Computed values

HSE06@PBE run on CdTeMoO6 in P-421m, isolated sheet, 2 layers finished: calculated bandgap = 4.50 eV; vs observed: bulk CdTeMoO6 (tetragonal, P-421m): band gap 3.59 eV
LAK run on magnesium beryllium arsenide MgBe2As2 in P-3m1, (11-20) slab, 7.5 Å film finished: electron affinity χ = 3.46 eV
HSEsol run on ordered Cd0.5Zn0.5Te in R3m, neutral Cd-site vacancy (VCd), 28-atom cell finished: maximum local spin moment = 0.226 μ_B
r²SCAN+D3(BJ) run on TiSn2S4Se2 in P3m1, Al replacing Sn (AlSn) (next to 3 S and 3 Se), 12.5% Al finished: a = 3.596 Å, length of lattice vector c = 18.03 Å, ⟨dNN⟩ (dopant site, 6-fold coordination) = 2.507 Å, relative change in volume per atom = -1.425 %
DFT (PBEsol) run on indium gallium aluminum phosphide InGaAlP3 in P3m1, (11-20) slab, 4.0 Å film finished: average distance from each atom to its closest neighbor = 2.326 Å, slab thickness between the outermost nuclei = 2.704 Å, smallest interatomic separation = 2.281 Å
DFT-LDA run on 2H-tantalum disulfide, isolated sheet, 4 layers finished: electron work function = 6.21 eV; vs observed: TaS2 (P63/mmc): work function 5.6 eV
PBE0@PBE run on GaBAs2 in P-4m2 finished: calculated bandgap = 1.68 eV
DFT (PBE) run on ZrNbBSi in R3m, (11-20) surface, 5.1 Å film finished: near-Fermi-level density of states (DOS, window half-width ≈ 0.2 eV) = 0.690 states/eV per atom
vdW-DF-cx run on ruthenium zinc germanide Ru2ZnGe in P4/mmm, (110) slab, 6.3 Å film finished: calculated bandgap = 0.00 eV
r2SCAN meta-GGA run on cubic perovskite STO, Hf replacing Ti (HfTi), 1 in 7 finished: a = 3.942 Å, ⟨dNN⟩ (dopant site, 6-fold coordination) = 2.037 Å, relative change in volume per atom = 2.186 %
HSE06 hybrid DFT run on CoTa2O6 in P42/mnm, (001) surface, 18.0 Å film finished: valence band maximum below the vacuum level = 7.35 eV
PBE+D3(BJ) run on ordered Sn0.5Ge0.5Se2 in C2/m, isolated sheet, 1 layer finished: formation energy per atom = -0.17 eV per atom
DFT (PBEsol) run on scandium gallium aluminum nitride ScGa2AlN4 in P-42m, Y replacing Sc (YSc), 1 in 4 finished: substitution energy E_sub = 0.98 eV
DFT (PBEsol) run on magnesium sulfide(10-10) surface in P63mc, 10.5 Å film finished: valence band maximum below the vacuum level = 4.33 eV
PBE+D3(BJ) run on HfSeTe in P-3m1, isolated sheet, 4 layers finished: near-Fermi-level density of states (DOS, window half-width ≈ 0.2 eV) = 0.214 states/eV per atom
DFT (PBE) run on ilmenite-type lithium tantalate(0001) surface in R-3, 19.3 Å film finished: calculated direct gap Eg,dir = 4.547 eV; vs observed: bulk LiTaO3 (R3c): smallest direct gap 4.9 eV (298 K)